Calculated properties

Calculations on Rh2O3(II)-type iron sesquioxide in Pbcn with DFT-r2SCAN yield a maximum site-projected spin moment of 4.075 μ_B. In experiments on Fe2O3 (R-3c), the ordered moment is 4.22 μB (for Fe).
Calculations on NbRhPtCu(1 0 0) surface in I-4m2 (5.9 Å film) with DFT-r2SCAN yield a workfunction of 4.6 eV.
With DFT-PBEsol, we obtain for Ba2Zr6O13 in C2/m an electronic density of states near the Fermi level (within about 0.4 eV) of 0.182 states/eV per atom.
Calculations on the P$_{\mathrm{Sb}}$ defect in CdSb$_2$ in P-3m1 (1 in 18) with DFT-r2SCAN yield an electronic density of states near the Fermi level (within about 0.4 eV) of 0.414 states/eV per atom.
With DFT-PBEsol, we obtain for NpPd2Si2 in I4/mmm (remark: not the ground state) a formation energy of -0.6 eV/atom.
Calculations on Rb$_2$BaSn$_2$Se$_4$(1 0 0) surface in C2/m (8.1 Å film) with DFT-PBEsol yield an IP of 4.8 eV.
Calculations on VRh$_2$(0 0 1) surface in Pnma (15.3 Å film) with DFT-HSE06 (remark: doubtful: it includes the strain energy of another functional's geometry) yield an E$_{surf}$ of 2.4 J m-2.
With DFT-HSE06, we obtain for WMoC$_2$(1 0 0) surface in Imm2 (4.3 Å film) a workfunction of 4.4 eV.
Calculations on the (100) surface of Ga5P3As2 in C2 (13.1 Å film) with DFT-r2SCAN yield an E$_{surf}$ of 1.3 J m-2.
Calculations on the Hf$_{\mathrm{Zr}}$ defect (site 1 of 2) in Zr$_3$W$_3$C$_5$ in Cm (16.7% Hf) with DFT-r2SCAN yield an electronic density of states near the Fermi level (within about 0.4 eV) of 0.356 states/eV per atom.
With DFT (LDA), we obtain for the Mg$_{\mathrm{W}}$ defect in Ba$_2$WO$_5$ in Pnma (1 in 4) a net μ$_{spin}$ per cell of 3.999 μ_B and a maximum site-projected spin moment of 0.762 μ_B.
Calculations on Nb substituting for Ti in TiTaWAl in F-43m (1 in 8) with DFT-HSE06 yield an energy of substitution of 0.7 eV.